Simulation summary

SrHfO3 in R3m by PET-OMat-S+D3(BJ) (machine-learned potential) (remark: doubtful) → V/N 13.9 Å³ per atom
Rb2FCl in Pma2, -1% uniaxial strain along [100] by PET-OMat-S (machine-learned potential) → V/N 33.0 Å³ per atom
SrCd2S3 in Cmmm by PBEsol → V/N 25.1 Å³ per atom
tetragonal AgAu2N in P4/mmm by PET-OMat-S (machine-learned potential) → V/N 20.3 Å³ per atom
Cs6O2ICl in P-6m2 by LDA → V/N 34.5 Å³ per atom
tetragonal Li2MgSb in P4/mmm by PBE → V/N 19.7 Å³ per atom
cubic BaZrO3 in Pm-3m, started as Amm2 by SevenNet-l3i5 (machine-learned potential) → V/N 15.4 Å³ per atom [lab value: volume = 14.73 Å³/atom (diffraction)]
monoclinic Pb2SnTiO6 in Pm by PBE → V/N 13.8 Å³ per atom